SnGeSiO₆ (space group P2, no. 3) by DFT-PBE => lattice constant a 5.397 Å, lattice constant b 6.036 Å, lattice constant c 5.537 Å, density 3.297 g/cm³, mean distance to the nearest neighbour 1.702 Å, β of the conventional cell 118.3 °
CuCrHfSe₄ (space group P2/m, no. 10), uniaxial [001] strain of +2%, laterally clamped by DFT-PBEsol => net magnetic moment 0.42 μB per atom
tantalum pentoxide (Ta₂O₅) (space group Pmm2, no. 25), [010] axis strained uniaxially by +0.8% by PET-OMat-S+D3(BJ) (machine-learned potential) => energy relative to the unstrained cell 0.509 meV/atom, uniaxial stress, positive in tension 1.608 GPa
PbSi₃C₂Ge₂ (space group P3m1, no. 156) by PET-OMAD-S (machine-learned potential) => volume 16.2 Å³ per atom
bismuth telluride (Bi₂Te₃) (space group R3̄m, no. 166), pressure: 4.5 GPa by DFT (LDA) => volume 30.5 Å³ per atom [experimental value: Bi2Te3 (R-3m) at ambient pressure: volume 33.87 Å³/atom (diffraction)]
BiSbSe₂Te (space group R3m, no. 160), ε_biax = +1.5% in the (0001) plane by PBE+D3(BJ) => volume 29.3 Å³ per atom
ordered Hf₀.₂₅Ti₀.₇₅Si (space group P2₁/m, no. 11), 30% unlike-species pairs, P21/m ordering by DFT-PBE => formation energy -0.77 eV per atom
GdYV2O8 (space group I-4m2) by PBE+U => largest spin moment on one atom 6.840 μB